{"compound": "PaRbO₃(100)", "space_group": "Pm3̄m", "method": "r²SCAN", "remark": "may be polar", "surface energy σ [J m-2]": 1.37}
{"compound": "huttonite (thorium(IV) silicate)", "system": "(110) surface", "method": "r²SCAN", "valence band maximum below the vacuum level [eV]": 7.22}
{"compound": "Fe₂Pb₃Te₂O₁₂", "space_group": "Cc", "method": "r2SCAN+U", "modulus of rigidity (G) [GPa]": 50, "Young's modulus [GPa]": 123}
{"compound": "La9Al5Se21", "space_group": "R3", "method": "an estimate of Ce³⁺'s light (r2SCAN+U ΔSCF and a learned potential's force constants, scaled to measurement)", "estimated photon energy of 5d → 4f emission from trivalent cerium [eV]": 2.59}
{"compound": "TbSeBr", "space_group": "Pmmn", "system": "Hᵢ", "method": "r2SCAN+rVV10, against HSE06's band edges", "remark": "4f levels left out", "min(ET − EV, EC − ET) for the deepest defect level [eV]": 1.40, "donor depth below Ec [eV]": 1.40, "acceptor level above the VBM [eV]": 1.79, "defect formation energy of interstitial hydrogen in the +1 charge state for EF at the top of the valence band [eV]": 0.14}
{"compound": "MgCu₂SiTeSe₃", "space_group": "Cm", "method": "r²SCAN", "net magnetic moment μ [Bohr magnetons per atom]": 0.00}
{"compound": "Cu₈BaP₄", "space_group": "I4/m", "system": "Nᵢ", "method": "r²SCAN", "single-atom nitrogen binding energy in the host [eV]": -1.28, "relaxation volume of one N interstitial [Å3]": 10.6, "change in total magnetization of the cell upon insertion of one N atom [μB]": 0.00}
{"compound": "LaFeSi", "space_group": "P4/nmm", "method": "r²SCAN", "largest site-resolved magnetic moment [μB]": 2.42, "magnetic polarization J [T]": 0.00, "abs((N_↑ − N_↓)/(N_↑ + N_↓)) at EF [%]": 0.00, "energetic preference for ferromagnetism over the lowest-lying alternative ordering [meV per magnetic atom]": -166}
{"compound": "PtAsS", "space_group": "P2₁3", "method": "r²SCAN", "net magnetic moment μ [Bohr magnetons per atom]": 0.00}
{"compound": "Pd₃Sr₂Sb₂As", "space_group": "Immm", "method": "r²SCAN", "average volume per atom [Å³ per atom]": 23.7}
{"compound": "InRhCa", "space_group": "Pnma", "method": "r2SCAN+rVV10", "formation energy from the elements [eV/atom]": -0.60}
{"compound": "Ni₂₄Sr₂₃BaO₇₂", "space_group": "Cm", "method": "r2SCAN+U", "average volume per atom [Å³ per atom]": 12.1}
{"compound": "BiGaO3", "space_group": "R3c", "system": "neutral O vacancy", "method": "r2SCAN+rVV10", "change in total supercell magnetisation on introducing a vacancy [μB]": 0.00}
{"compound": "ordered Hf₀.₈₇₅Ti₀.₁₂₅O₂", "space_group": "P1̄", "system": "Cr_Hf", "method": "the study of a defect (r2SCAN, against HSE06's band edges)", "ΔHf of the defect at EF = E_VBM + Eg/2 in its most favorable growth limit [eV]": 1.13}
{"compound": "γ-calcium orthosilicate", "space_group": "Pnma", "method": "r²SCAN", "density [g/cc]": 2.98, "formation energy with respect to competing phases [meV per atom]": -24, "E_coh [eV/atom]": 6.21, "lab value": "density = 2.938 g/cm³ (γ (lime olivine), 298 K)"}
{"compound": "SbTe₅", "space_group": "P2/m", "method": "r2SCAN+D4", "formation energy from the elements [eV/atom]": 0.02}
{"compound": "AlCd₂AgS₄", "space_group": "I4̄2m", "system": "face: (1 1 2)", "method": "a learned potential, on slabs that it relaxed and DFT didn't", "area-weighted surface energy of the Wulff shape (MLIP-relaxed slabs, no DFT relaxation) [J m-2]": 0.64, "Wulff area fraction of the main facet family from slabs relaxed with a machine-learning potential but not with DFT [%]": 46, "Wulff shape flatness (MLIP-relaxed slabs, no DFT relaxation)": 1, "elongation of the equilibrium crystal shape from slabs relaxed with a machine-learned potential rather than DFT": 1.06, "sphericity of the equilibrium crystal shape from slabs relaxed with a machine-learning potential rather than DFT": 0.94, "relative area of the {112} form in the equilibrium morphology (slabs optimised with a machine-learning force field, not by DFT) [%]": 1}
{"compound": "cubic BaZrO3", "space_group": "Pm-3m", "method": "HSE", "average volume per atom [Å³ per atom]": 14.7, "lab value": "volume = 14.73 Å³/atom (diffraction)"}
{"compound": "Sc₁₁Ge₁₀(112)", "space_group": "I4/mmm", "method": "r²SCAN", "surface energy σ [J m-2]": 1.28}
{"compound": "Hf₆GaN₃(301̄)", "space_group": "P2₁/m", "method": "r²SCAN", "surface energy σ [J m-2]": 1.77}
{"compound": "L10 PdMn(101)", "method": "RPBE", "DFT-RPBE adsorption energy Ead of molecularly adsorbed O₂ [eV]": -1.35}
{"compound": "GaNbGe", "space_group": "Fdd2", "method": "r²SCAN", "modulus of rigidity (G) [GPa]": 102, "Young's modulus [GPa]": 249}
{"compound": "Y₁₃Gd₃O₂₄", "space_group": "P1", "system": "Pᵢ", "method": "r²SCAN", "single-atom phosphorus binding energy in the host [eV]": -4.35, "relaxation volume of one P interstitial [Å3]": 14.9, "change in total magnetization of the cell upon insertion of one P atom [μB]": -1}
{"compound": "ordered Mg₀.₈Zn₀.₂O", "space_group": "C2/m", "method": "DD-RSH-CAM with spin-orbit coupling", "calculated minimum direct energy gap less the fundamental gap with the dielectric-dependent range-separated hybrid DD-RSH-CAM [eV]": 0.22}
{"compound": "CaLaGa3O7", "space_group": "Cmm2", "method": "r²SCAN", "remark": "without LO-TO splitting", "maximum zone-center phonon frequency (no LO-TO splitting) [cm^-1]": 798}
{"compound": "Pt₂Ca₃Ge₃", "space_group": "Cmcm", "method": "GGA-PBEsol", "formation energy from the elements [eV/atom]": -0.87}
{"compound": "MgAg₂SiS₄", "space_group": "I4̄2m", "method": "r2SCAN+rVV10", "modulus of rigidity (G) [GPa]": 17, "Young's modulus [GPa]": 46}
{"compound": "Ag8Cd4Ge3IrTe12Se4", "space_group": "Cm", "method": "r2SCAN+rVV10", "density [g/cc]": 6.22, "formation energy with respect to competing phases [meV per atom]": 113, "E_coh [eV/atom]": 2.99, "Fermi-level density of states [per eV per atom]": 0.19}
{"compound": "Sc2SbO", "space_group": "Pmmn", "method": "r²SCAN", "net magnetic moment μ [Bohr magnetons per atom]": 0.00}
{"compound": "Pb₂Pd₃Se₂", "space_group": "R3̄m", "method": "r²SCAN", "average volume per atom [Å³ per atom]": 21.7}
{"compound": "W₂BaO₆(111̄)", "space_group": "C2/m", "method": "r²SCAN", "surface energy σ [J m-2]": 0.50}
{"compound": "PdCa₃As₂", "space_group": "Pnma", "system": "start: r²SCAN", "method": "G0W0 from r2SCAN", "minimum over k of Ec(k) − Ev(k) in r2SCAN-based G0W0 [eV]": 0.73, "energy of the minimum direct gap above Eg in r²SCAN-based G₀W₀ [eV]": 0.01}